Simulation summary

With DFT-PBEsol, we obtain for InAlSb2 [P-4m2] (+0.8% biaxial strain in the (001) plane) a volume of 32.1 Å^3/atom. With DFT (r2SCAN), we obtain for zinc cyanamide [R-3m] a volume of 10.6 Å^3/atom. As measured, ZnCN2 (I-42d) has a volume of 13.16 Å³/atom (293 K, diffraction). Calculations on tungsten diboride [Pmmn] with DFT (r2SCAN) yield a volume of 9.5 Å^3/atom. When WB2 (P6/mmm) is measured, the volume is 8.03 Å³/atom (diffraction). Calculations on Fe3PtB2 [Fmm2] with hybrid DFT (HSE06) yield a volume of 10.3 Å^3/atom. Calculations on KGaSe2 [C2/c] with PET-OMAD-S (machine-learned potential) yield a volume of 29.0 Å^3/atom. Calculations on MgNi3B [Pm-3m] with vdW-DF3-opt1 yield a volume of 11.2 Å^3/atom. Calculations on ThO2 [Fm-3m] (-0.75% uniaxial strain along [111]) with DFT (r2SCAN) yield a volume of 14.6 Å^3/atom. Measurements on unstrained ThO2 (Fm-3m) find a volume of 14.57 Å³/atom (diffraction). With DFT-PBEsol, we obtain for Ca3MgPSbI2 [Pm] a volume of 30.3 Å^3/atom.